[r2SCAN meta-GGA] CuBF₄ (copper(I) tetrafluoroborate) (space group P2₁/c, No. 14): cell volume per atom = 11.9 Å3/atom
[r2SCAN+U] TiO (titanium monoxide) (space group Pm, No. 6): cell volume per atom = 10.6 Å3/atom [measured: TiO (Fm-3m): volume = 9.89 Å³/atom (diffraction)]
[r2SCAN+U+rVV10] C6H14Cr3N2O10 (space group P-1): cell volume per atom = 9.1 Å3/atom [measured: volume = 9.85 Å³/atom (273 K, diffraction)]
[r2SCAN meta-GGA] KPb2OsO6 (space group P21/c): cell volume per atom = 15.5 Å3/atom
[r2SCAN+rVV10] CsRhTe₂ (space group R3̄m, No. 166): cell volume per atom = 30.4 Å3/atom
[r2SCAN meta-GGA] Sc₄NiRh₂Pt (space group R3̄m, No. 166): cell volume per atom = 16.6 Å3/atom
[r2SCAN meta-GGA] PaVSiO₆ (space group P312, No. 149): cell volume per atom = 11.0 Å3/atom
[r2SCAN meta-GGA] Sr₂CaNi₇B₂ (space group R3̄m, No. 166): cell volume per atom = 14.0 Å3/atom
[r2SCAN+rVV10] C₃H₂N₆O₂ (space group P2₁2₁2₁, No. 19): cell volume per atom = 10.8 Å3/atom [measured: volume = 11.27 Å³/atom (100 K, diffraction)]
[r2SCAN+rVV10] Sr₃UPu₂P₆ (space group C2/m, No. 12): cell volume per atom = 25.8 Å3/atom
[r2SCAN meta-GGA] Ti₅VRh₆ (space group Immm, No. 71): cell volume per atom = 14.6 Å3/atom
[r2SCAN meta-GGA] Sr₂Mg₃Au₆ (space group R3̄c, No. 167): cell volume per atom = 22.1 Å3/atom
[r2SCAN meta-GGA] BaRhSn₂Ge (space group I4mm, No. 107): cell volume per atom = 24.8 Å3/atom
[r2SCAN meta-GGA] Ca₄CuZn₃ (space group Pmm2, No. 25): cell volume per atom = 25.6 Å3/atom
[r2SCAN meta-GGA] Mn₃Ni₄Al (space group I4/mmm, No. 139): cell volume per atom = 12.2 Å3/atom
[r2SCAN meta-GGA] LaCu2 (space group P6/mmm): cell volume per atom = 20.6 Å3/atom [measured: volume = 20.76 Å³/atom (diffraction)]
[r2SCAN meta-GGA] ordered YAs₀.₈P₀.₂ (space group I4/m, No. 87): cell volume per atom = 24.4 Å3/atom
[r2SCAN meta-GGA] Sr₁₃Si₁₄O (space group C2/m, No. 12): cell volume per atom = 26.3 Å3/atom
[r2SCAN meta-GGA] Bi4MgO9 (space group P2/c): cell volume per atom = 14.2 Å3/atom
[r2SCAN+rVV10] Cs₂CaEuSb₂ (space group P4̄m2, No. 115): cell volume per atom = 43.9 Å3/atom
[r2SCAN meta-GGA] Y4Ni13C4 (space group Cmmm): cell volume per atom = 12.7 Å3/atom
[r2SCAN meta-GGA] CaGdCuSe₂S (space group Cmcm, No. 63): cell volume per atom = 22.4 Å3/atom
[r2SCAN meta-GGA] Tm₃CuO₆ (space group P1̄, No. 2): cell volume per atom = 12.2 Å3/atom
[r2SCAN meta-GGA] Co₂GaGe (space group P4/mmm, No. 123): cell volume per atom = 11.8 Å3/atom
[r2SCAN meta-GGA] BaIr2In8 (space group C2/m): cell volume per atom = 25.2 Å3/atom
[r2SCAN meta-GGA] YZn₁₁Ge (space group C2/m, No. 12): cell volume per atom = 15.6 Å3/atom
[r2SCAN+rVV10] β-krypton difluoride (space group P4₂/mnm, No. 136): cell volume per atom = 19.2 Å3/atom
[r2SCAN+rVV10] CsCuZrTe₂S (space group Cmcm, No. 63): cell volume per atom = 28.5 Å3/atom
[r2SCAN meta-GGA] BaAu₄Sn₁₂ (space group Im3̄, No. 204): cell volume per atom = 26.6 Å3/atom
[r2SCAN meta-GGA] Fe₄Rh₁₅Cu (space group P4/mmm, No. 123): cell volume per atom = 13.4 Å3/atom
[r2SCAN+rVV10] K₃Pa₃PuTe₈ (space group R3̄m, No. 166): cell volume per atom = 37.8 Å3/atom
[r2SCAN meta-GGA] TiCuAl (space group Cmcm, No. 63): cell volume per atom = 14.3 Å3/atom